We ran HSE on CdZnSeTe (R3m, #160) ((101̄0) biaxial strain, ε_∥ = +2.4%, ε_⊥ = 0) (remark: doubtful: the step to a band edge, which was taken from another method's bands, may not hold here) and found that its computed band gap is 0.65 eV.
We ran RPBE+D3 on Ga₂AlBP₄ (Pm, #6) (biaxially strained by -3% in the (001) plane) and found that its computed band gap is 0.37 eV.
When Co3Au3Sn2 (R-3m) is calculated with LDA (VWN), the computed band gap is 0.00 eV.
When Ta₄NbV₃C₄ (Pm, #6) is calculated with r²SCAN, the computed band gap is 0.00 eV.
When wurtzite-derived Zn₃WN₄ is calculated with GLLB-SC, the computed band gap is 4.04 eV. When it is measured, the band gap is 4.0 eV (powder, diffuse reflectance).
When Ba₂TiZrO₆ (P4/mmm, #123) is calculated with GGA-PBEsol, the computed band gap is 1.80 eV. Experiment gives Ba2TiZrO6 (alloy, Pm-3m) a band gap of 3.3 eV (diffuse reflectance).
When Ni₃CuSn₂ (P6̄m2, #187) is calculated with DFT-LDA, the computed band gap is 0.00 eV.
When trigonal Te (P3₁21, #152) ((0001) biaxial strain, ε_∥ = +2%, ε_⊥ = 0) is calculated with GW (G0W0 from PBE), the computed band gap is 0.59 eV. Experiment gives unstrained Te (P3221) a band gap of 0.33 eV.